Simulation summary

- Al3As2Sb (space group P3m1, No. 156), under biaxial strain of +1.5% in the (10-10) plane, other dimensions fixed: GGA-PBEsol electron band mass 0.09 m₀
- AsScSeTe2 (space group R3m, No. 160): PBE+D3(BJ) K0 52 GPa
- LiAg3Cl4 (space group C2/m), -1.5% biaxial strain in the (001) plane: GGA-PBE a-axis lattice constant 12.77 Å, unit-cell edge length b 3.814 Å, cell length c 6.941 Å, crystallographic density Dx 4.718 g cm⁻³, mean NN distance 2.695 Å, minimum distance from Li to its nearest neighbors 2.614 Å
- Ni3Pd (space group Fm-3m), at 4 GPa: GGA-PBEsol net magnetization 0.5 μB per atom [observed: Ni0.75Pd0.25 (alloy, Fm-3m) at ambient pressure: saturation moment per atom 0.59 μB]
- SnSi9 (space group I-4m2), +1% uniaxial strain along [001]: GFN1-xTB (tight binding) lowest zone-centre optic mode frequency (negative when imaginary) 54.97 1/cm
- Al2PI (space group P-6m2, No. 187), fixed Al2PBr cell: rev-vdW-DF2 density of states within about 0.2 eV of the Fermi energy 0.344 states/eV per atom
- MgI2O6 (space group P21, No. 4): HSE06@PBE calculated bandgap 4.8 eV
- GeSb2Se2Te2, 2D slab, biaxial in-plane strain ε = +3.6%: GGA-PBE (remark: doubtful) EA 4.5 eV
- LaBi2O4Cl (space group P4/mmm, No. 123): GW (G₀W₀@PBE) calculated minimum direct band gap 2.240 eV [observed: LaBi2O4Cl (P21/c): band gap 2.79 eV (powder, optical absorption edge)]
- NiTi2 (space group Fm-3m, No. 225): r²SCAN calculated bandgap 0.0 eV
- MgZn2Te3 (space group P3m1, No. 156): PBEsol+D3 mh* (harmonic average over directions) 0.234 m₀
- alpha-lithium aluminate (space group R-3m, No. 166), -1% strain applied along the [0001] axis: PET-OMat-S+D3(BJ) (machine-learned potential) mean atomic volume 8 Å³ per atom [observed: unstrained LiAlO2 (P41212): volume 10.43 Å³/atom (345 K, diffraction)]